Task: estimate the HSEsol result for ordered K1.5Na0.5S [P21/m].
Answer: cell volume per atom 26.9 Å^3/atom

Q: What does DFT (PBE) give for La3B12O2 [I4/mmm]?
A: The cell volume per atom is 11.2 Å^3/atom.

Q: What does optB86b-vdW give for HgSe [Pnma]?
A: The cell volume per atom is 27.2 Å^3/atom.
When HgSe (F-43m) is measured, the volume is 28.15 Å³/atom (diffraction).

Q: What does r2SCAN+D4 give for CH2SCl4 [P-1]?
A: The cell volume per atom is 19.2 Å^3/atom.

Q: What does r2SCAN+rVV10 give for PbMgGe2O6 [C2/m]?
A: The cell volume per atom is 13.0 Å^3/atom.

Task: estimate the r2SCAN+rVV10 result for Y2CdTe4 [Imma].
Answer: cell volume per atom 32.6 Å^3/atom

Q: What does DFT (r2SCAN) give for LaThAl2 [Amm2] (NSP calculation)?
A: The cell volume per atom is 28.2 Å^3/atom.

Q: What does DFT (r2SCAN) give for NaMn3AsTe2 [P21/m]?
A: The cell volume per atom is 27.5 Å^3/atom.

Task: estimate the DFT (r2SCAN) result for V2MnRu4Sn [P4/mmm].
Answer: cell volume per atom 14.3 Å^3/atom

Q: What does DFT (r2SCAN) give for MgVGe [I4/mmm]?
A: The cell volume per atom is 16.9 Å^3/atom.

Q: What does r2SCAN+rVV10 give for Tl2MnGeTe4 [I-42m]?
A: The cell volume per atom is 31.0 Å^3/atom.
Experiment gives Tl2MnGeTe4 (I-42m) a volume of 30.70 Å³/atom (175 K, diffraction).

Q: What does DFT (r2SCAN) give for Cs4CoO2I [Cmmm]?
A: The cell volume per atom is 43.3 Å^3/atom.

Q: What does DFT (r2SCAN) give for Zr2Pt2BeSi [Pmn21] (NSP calculation)?
A: The cell volume per atom is 15.8 Å^3/atom.

Q: What does DFT (r2SCAN) give for ZrTaN3 [Cmcm]?
A: The cell volume per atom is 11.2 Å^3/atom.

Task: estimate the DFT (PBE) result for Cs2KAlSb2 [Ibam].
Answer: cell volume per atom 42.8 Å^3/atom

Q: What does DFT (r2SCAN) give for EuRhGeH [P4/nmm]?
A: The cell volume per atom is 16.8 Å^3/atom.

Task: estimate the r2SCAN+U result for brownmillerite Sr2MnGaO5.
Answer: cell volume per atom 13.3 Å^3/atom
When it is measured, the volume is 13.39 Å³/atom (diffraction).

Q: What does DFT (r2SCAN) give for Na2Fe5O9 [P-3m1]?
A: The cell volume per atom is 12.8 Å^3/atom.

Q: What does DFT (r2SCAN) give for Sr2CuO2(OH)2 [C2/m]?
A: The cell volume per atom is 13.8 Å^3/atom.

Task: estimate the r2SCAN+U+rVV10 result for V3SBr7 [P3m1].
Answer: cell volume per atom 25.5 Å^3/atom

Task: estimate the r2SCAN+U result for β-lithium iron(III) oxide.
Answer: cell volume per atom 8.9 Å^3/atom

Q: What does DFT (PBEsol) give for Ba9Sr40Zn26 [P2/m]?
A: The cell volume per atom is 39.0 Å^3/atom.

Q: What does DFT (PBE) give for mercury(II) metavanadate (HgV2O6) [C2/m]?
A: The cell volume per atom is 15.5 Å^3/atom.
In the lab, HgV2O6 (Pbca) shows a volume of 11.69 Å³/atom (293 K, diffraction).

Task: estimate the DFT (r2SCAN) result for Ni3SnP6 [P2/m].
Answer: cell volume per atom 15.0 Å^3/atom

Task: estimate the DFT (r2SCAN) result for W6FeP2 [P-4m2].
Answer: cell volume per atom 14.7 Å^3/atom

Q: What does DFT (PBEsol) give for Sb6O13 [Imm2]?
A: The cell volume per atom is 14.5 Å^3/atom.

Task: estimate the DFT (r2SCAN) result for NaCu3ZrS4 [P-43m].
Answer: cell volume per atom 21.1 Å^3/atom

Q: What does r2SCAN+rVV10 give for Cs2MnCl4F2 [I4/mmm]?
A: The cell volume per atom is 26.2 Å^3/atom.

Task: estimate the r2SCAN+U result for MnSnO4 [Cmmm].
Answer: cell volume per atom 10.7 Å^3/atom

Q: What does DFT (r2SCAN) give for Mg2MnRh5B2 [P4/mbm]?
A: The cell volume per atom is 12.8 Å^3/atom.

Task: estimate the r2SCAN+rVV10 result for TlTaNiS3 [Cmcm].
Answer: cell volume per atom 19.2 Å^3/atom

Q: What does DFT (r2SCAN) give for LaRhTe [F-43m]?
A: The cell volume per atom is 25.5 Å^3/atom.